Q: What does rVV10 give for GeBi4Te7 (No. 164)?
A: The average volume per atom is 34.8 Å3/atom.

Task: estimate the MACE-MPA-0 (machine-learned potential) result for La5YAu4Li2 (No. 107).
Answer: average volume per atom 27.1 Å3/atom

Task: estimate the r2SCAN result for MgHg4STe4 (No. 44) (-3% uniaxial strain along [001]).
Answer: average volume per atom 32.6 Å3/atom

Task: estimate the rVV10 result for Bi2Te3-type In2Te3 (No. 166) (+4.5% uniaxial strain along [11-20]).
Answer: average volume per atom 32.6 Å3/atom
Measurements on unstrained In2Te3 (F-43m) find a volume of 35.18 Å³/atom (diffraction).

Task: estimate the PBEsol result for HfZr2TiO8 (P-42m).
Answer: average volume per atom 10.7 Å3/atom

Task: estimate the HSE06 result for CaMnRhP2 (No. 119) (-0.5% uniaxial strain along [100]).
Answer: average volume per atom 15.1 Å3/atom

Q: What does r2SCAN+D4 give for La2Ag2O5 (No. 12)?
A: The average volume per atom is 15.0 Å3/atom.

Q: What does PBEsol give for Hf2Co (No. 140)?
A: The average volume per atom is 17.3 Å3/atom.

Task: estimate the rVV10 result for Rh3P3I5Cl (No. 157).
Answer: average volume per atom 25.7 Å3/atom

Task: estimate the rigid-ion Morse (force field) result for ZnTiO3 (No. 2) (+2% biaxial strain in the (001) plane).
Answer: average volume per atom 14.4 Å3/atom

Q: What does MACE-MPA-0 (machine-learned potential) give for CrIr3 (No. 221) (+3% uniaxial strain along [111])?
A: The average volume per atom is 14.3 Å3/atom.

Task: estimate the AM05 result for AgNiTe2 (R-3m).
Answer: average volume per atom 20.7 Å3/atom

Q: What does r2SCAN give for ZrAl2 (No. 191) (-3% uniaxial strain along [1-100])?
A: The average volume per atom is 17.7 Å3/atom.

Task: estimate the HSE06 result for ZnInAsSe (No. 160) (+0.5% biaxial strain in the (0001) plane).
Answer: average volume per atom 26.2 Å3/atom

Q: What does PBEsol give for Ti3Pd5 (No. 123) (+1.6% biaxial strain in the (110) plane)?
A: The average volume per atom is 15.3 Å3/atom.

Q: What does r2SCAN-L give for TaWCN (No. 25)?
A: The average volume per atom is 10.7 Å3/atom.

Q: What does PET-OMat-S (machine-learned potential) give for BaZrN2 (No. 129) (at 16 GPa)?
A: The average volume per atom is 16.4 Å3/atom.

Task: estimate the r2SCAN result for Zn6S4SeTe (P3m1).
Answer: average volume per atom 21.5 Å3/atom

Q: What does PET-OMAD-S (machine-learned potential) give for WNi4 (I4/m)?
A: The average volume per atom is 11.3 Å3/atom.
In the lab, it shows a volume of 11.67 Å³/atom (diffraction).

Task: estimate the PET-OMat-S (machine-learned potential) result for Co3Ga2Ge2 (No. 71).
Answer: average volume per atom 13.4 Å3/atom

Q: What does rVV10 give for Mo3STe5 (No. 156)?
A: The average volume per atom is 25.1 Å3/atom.

Task: estimate the PBEsol result for TiMoGe (No. 139).
Answer: average volume per atom 15.7 Å3/atom

Q: What does LDA give for Ba2CaWO6 (C2/m) (+1% uniaxial strain along [001])?
A: The average volume per atom is 14.2 Å3/atom.
As measured, unstrained Ba2CaWO6 (I4/m) has a volume of 14.76 Å³/atom (diffraction).

Task: estimate the MACE-MPA-0 (machine-learned potential) result for Nb6C2O3N (No. 8) (remark: doubtful: it relaxed to a cell whose proportions differ from the given one's by over 8%).
Answer: average volume per atom 11.6 Å3/atom